First-principles data

compound & symmetry & case & theory & remark & result & observed \\
\hline
GaAlPSb & P3m1 & - & PBE & - & volume 25.3 Å³/atom & - \\
Ti2IrNiSi2 & Pmn21 & (100) plane strained biaxially by -1.5% & r²SCAN & - & lattice constant a 3.791 Å; lattice constant b 6.125 Å; lattice constant c 7.024 Å; density 8.203 g/cm³; mean distance to the nearest neighbour 2.418 Å; shortest distance from Ir to its first shell of neighbours 2.344 Å & - \\
InSb & - & - & r²SCAN & - & shear modulus (Hill average) 22.32 GPa; Young's modulus (Hill average) 57.04 GPa; elastic constant C11 62.87 GPa; elastic constant C12 32.79 GPa; elastic constant C44 29.08 GPa; Poisson's ratio (Hill average) 0.278 & shear modulus = 22.1 GPa (isotropic average of measured elastic constants), Young's modulus = 61.9 GPa (zincblende, isotropic polycrystal average), C11 = 67.2 GPa (single crystal, 298 K, adiabatic), C12 = 36.7 GPa (zincblende, 298 K), C44 = 30.1 GPa (zincblende), Poisson's ratio = 0.298 (isotropic average of measured elastic constants) \\
ordered Ga0.4In0.6P & Imm2 & - & RPBE & - & theoretical band gap 1.09 eV & - \\
Cs2Sn2Cl3I3 & Pmmm & - & HSE06@PBE & doubtful: the step to a band edge, which was taken from another method's bands, may not hold here & theoretical smallest direct gap 0.839 eV & - \\
ordered Si0.25Ge0.75 & P3m1 & (0001) plane strained biaxially by +2% & CHGNet 0.3.0 (machine-learned potential) & - & volume 23.3 Å³/atom & - \\
CaIn & Pm-3m & [111] axis strained uniaxially by -2% & PET-MAD-S 1.6 (machine-learned potential) & - & volume 27.7 Å³/atom & - \\
FePt2Ni & P4/mmm & - & LDA & - & density of states within about 0.2 eV of the Fermi level 0.922 states/eV per atom; spin polarisation near the Fermi level -54.29 %; largest spin moment on one atom 3.171 μB & - \\
InLiO & P4/mmm & (001) plane strained biaxially by +0.5% & MACE-MPA-0 (machine-learned potential) & - & lowest optical phonon at the zone centre (negative if imaginary) 82.29 cm⁻¹ & - \\
cubic Laves phase LuAl2 & - & - & PET-OMAD-S (machine-learned potential) & - & lowest optical phonon at the zone centre (negative if imaginary) 102.3 cm⁻¹ & - \\
Ag2AlGaSe4 & I-42m & - & SevenNet-l3i5 (machine-learned potential) & - & volume 25.5 Å³/atom & - \\
ordered MoSe0.5Te1.5 & P3m1 & [0001] axis strained uniaxially by -2% & rev-vdW-DF2 & - & energy relative to the unstrained cell 1.751 meV/atom; uniaxial stress, positive in tension -1.121 GPa & - \\
Cd3Hg3Zn2Se8 & Cmm2 & (001) plane strained biaxially by +0.8% & PBEsol & - & lowest optical phonon at the zone centre (negative if imaginary) 22.26 cm⁻¹ & - \\
ordered AlP0.25Sb0.75 & Pmm2 & (001) plane strained biaxially by +2% & PBEsol & - & lowest optical phonon at the zone centre (negative if imaginary) 59.88 cm⁻¹ & - \\
WMo3Se2Te6 & Cm & - & rev-vdW-DF2 & - & hole mass (harmonic mean over directions) 1.989 m_e & - \\
Pb2BiTaO6 & P4/mmm & - & PBEsol & - & volume 15.0 Å³/atom & - \\
NiV2O6 & - & nanosheet & PBEsol+U & - & largest spin moment on one atom 1.641 μB & - \\
Sb2AsPF & C2/m & (001) plane strained biaxially by +1% & PBE+D3(BJ) & - & volume 22.0 Å³/atom & - \\
Sr3Hf2SnO9 & P4/mmm & - & HSE06@PBE & - & theoretical band gap 4.72 eV & - \\
L10 NiFe & P4/mmm & - & EAM (force field) & without LO-TO splitting & top optical phonon 297 cm-1 & - \\
VRuNb2O8 & Immm & -2% biaxial strain in the (001) plane & PBEsol & doubtful & lattice constant a 5.785 Å; lattice constant b 6.503 Å; lattice constant c 6.743 Å; density 6.097 g/cm³; mean distance to the nearest neighbour 1.942 Å; shortest distance from Ru to its first shell of neighbours 1.995 Å & - \\
ScGaAl2O6 & R3 & - & PBE & - & elastic constant C33 325.4 GPa; elastic constant C44 87.06 GPa; Poisson's ratio (Hill average) 0.288; longitudinal speed of sound in a polycrystal 8.585 km/s; transverse speed of sound in a polycrystal 4.682 km/s; elastic Debye temperature 724.7 K & - \\
TiRuO3 & R3c & - & PBE & - & lattice constant a 4.875 Å; lattice constant c 15.17 Å; density 6.285 g/cm³; mean distance to the nearest neighbour 1.981 Å & - \\
Ti2NbN3 & C2/m & +2.4% shear deformation between [010] and [100] & revPBE & - & density of states within about 0.4 eV of the Fermi level 0.420 states/eV per atom & - \\
Nb2MoVO8 & Cmm2 & - & r²SCAN & not the ground state; doubtful & energy of formation -2.62 eV/atom & - \\
Y3TiO6 & P-62m & - & WC & - & density of states within about 0.2 eV of the Fermi level 0.454 states/eV per atom; spin polarisation near the Fermi level 72.43 %; largest spin moment on one atom 0.488 μB & - \\
MoWO5 & I4mm & pressurized to 3 GPa & revPBE & - & density of states within about 0.2 eV of the Fermi level 0.393 states/eV per atom & - \\
ordered In0.5Ga0.5P & R3m & (0001) plane strained biaxially by +2% & PBE & - & theoretical smallest direct gap 0.493 eV & unstrained In0.5Ga0.5P (alloy, F-43m): band gap = 1.9 eV (298 K, direct, disordered, lattice-matched to GaAs, spectroscopic ellipsometry) \\
PdAu & R-3m & +2.25% biaxial strain in the (10-10) plane & EAM (force field) & - & energy relative to the unstrained cell 8.106 meV/atom; mean in-plane stress, positive in tension 3.534 GPa & - \\
CaCu5-type YNi5 & - & - & PBEsol & - & lattice constant a 4.809 Å; lattice constant c 3.902 Å; density 8.127 g/cm³; mean distance to the nearest neighbour 2.458 Å & a = 4.893, c = 3.975 Å (hexagonal), density = 7.76 g/cm³ (CaCu5 type, X-ray density from lattice constants) \\
NiCu5 & C2/m & (001) plane strained biaxially by +1% & PBEsol & - & density of states within about 0.2 eV of the Fermi level 0.420 states/eV per atom; energy relative to the unstrained cell 1.363 meV/atom & - \\
ordered Mg0.4Cd0.6O & R3m & - & rSCAN & doubtful: it includes the strain energy of another functional's geometry & energy of formation -1.81 eV/atom & - \\